First-principles data

[optB88-vdW] Ir2LaP2 (space group I4/mmm), under an applied pressure of 6 GPa: mean atomic volume = 17.5 A^3/atom
[LDA] BaCaMg (space group I4mm), +1% biaxial strain in the (110) plane: mean atomic volume = 38.1 A^3/atom
[optPBE-vdW] CuCsSe (space group Cmcm), under uniaxial strain of -2.4% in the [100] direction: mean atomic volume = 37.0 A^3/atom
[r²SCAN] SnCaNa2STe3 (space group Cm): mean atomic volume = 37.3 A^3/atom
[optB86b-vdW] ScAcAgKSe4 (space group P2/m): mean atomic volume = 27.0 A^3/atom
[r2SCAN+rVV10] Hf3Se5Te (space group P3m1): mean atomic volume = 26.1 A^3/atom
[PBEsol] SnSi3 (space group Imm2), under uniaxial strain of -1.6% in the [001] direction: mean atomic volume = 22.9 A^3/atom
[PET-OMAD-S (machine-learned potential)] InZnRbBr6 (space group P312): mean atomic volume = 34.2 A^3/atom
[HSE06] Sn3Si5 (space group R3m): mean atomic volume = 25.3 A^3/atom
[rVV10] TaPd2 (space group Immm): mean atomic volume = 16.3 A^3/atom [experimental value: volume = 15.36 Å³/atom (diffraction)]
[rVV10] GaInTe3 (space group Cmc21), under uniaxial strain of +3% in the [100] direction: mean atomic volume = 33.7 A^3/atom
[HSE06] HgMgTe2 (space group P-4m2), (001)-plane biaxial strain: +1%: mean atomic volume = 34.7 A^3/atom
[MS2] iron disilicide (space group Fm-3m), (001)-plane biaxial strain: +1.2%: mean atomic volume = 12.9 A^3/atom [experimental value: unstrained FeSi2 (P4/mmm): volume = 12.47 Å³/atom (diffraction)]
[rigid-ion Morse (force field)] Mn2MgO3 (space group C2/m) (remark: doubtful): mean atomic volume = 10.5 A^3/atom
[PET-OMat-S (machine-learned potential)] cadmium telluride: mean atomic volume = 36.4 A^3/atom [experimental value: volume = 34.01 Å³/atom (diffraction)]
[LDA] Y6Ge3Se2S (space group C2/m), (001)-plane biaxial strain: +1.5%: mean atomic volume = 23.1 A^3/atom
[r²SCAN] ZnIn2S2Se2 (space group P1), at 2 GPa: mean atomic volume = 24.6 A^3/atom
[PET-OMat-S (machine-learned potential)] Pb2ZnMgAs4 (space group I-4), under uniaxial strain of -1.2% in the [100] direction: mean atomic volume = 28.9 A^3/atom
[TM] alpha-PdTi: mean atomic volume = 15.3 A^3/atom [experimental value: PdTi (Pm-3m): volume = 16.08 Å³/atom (diffraction)]
[r²SCAN] Ga2AlBaSi (space group I4mm): mean atomic volume = 22.3 A^3/atom
[rev-vdW-DF2] Al4CoIr2 (space group R-3m): mean atomic volume = 14.4 A^3/atom
[PBEsol] Ir2HfY (space group P4/mmm): mean atomic volume = 18.3 A^3/atom
[HSE06] CsPbInCl6 (space group P312): mean atomic volume = 37.8 A^3/atom
[HSE06] Ag4S3O3 (space group P1), under an applied pressure of 2.5 GPa: mean atomic volume = 16.3 A^3/atom
[MACE-MPA-0 (machine-learned potential)] TaTi3Si8 (space group C222): mean atomic volume = 14.2 A^3/atom
[r²SCAN] CuCaO2 (space group P4/mmm), under uniaxial strain of -0.75% in the [110] direction: mean atomic volume = 11.6 A^3/atom
[r²SCAN] MoZrSi2 (space group P21/m): mean atomic volume = 15.8 A^3/atom
[r²SCAN] TiSi4C5 (space group I-4m2): mean atomic volume = 10.9 A^3/atom
[PBEsol] InHgF5 (space group Cmcm): mean atomic volume = 14.6 A^3/atom
[r²SCAN] LiY2AuO2Te2 (space group P-4m2), +0.8% uniaxial strain along [100]: mean atomic volume = 19.9 A^3/atom
[vdW-DF2] ZnLu2Mg (space group P4/mmm): mean atomic volume = 24.4 A^3/atom
[WC] Cu6Ge2S (space group P-62m) (remark: doubtful: it relaxed to a cell whose proportions differ from the given one's by over 8%): mean atomic volume = 13.1 A^3/atom